Formula  Space group  Theory  Bulk modulus [GPa]  lab value
B2 NiAl  Pm-3m  vdW-DF-cx  170  bulk modulus 158 GPa
KI  Fm-3m  PBE+D3  13  bulk modulus 12.7 GPa (4.2 K)
aluminum nitride  -  r2SCAN+D3  214  bulk modulus 211 GPa (wurtzite)
zirconium nickel tin half-Heusler  -  PBEsol  135  -
zhangpeishanite (barium fluorochloride)  -  r2SCAN+D3  49  bulk modulus 44 GPa (single crystal, 298 K, ultrasonic pulse echo and Brillouin scattering)
pyrochlore yttrium dititanate  -  MS2  201  bulk modulus 204 GPa (high-pressure X-ray diffraction)
jadarite NaLiHSiB₃O₈  -  rev-vdW-DF2  58  -
RbTiO(PO4)  Pna21  HSE06  88  -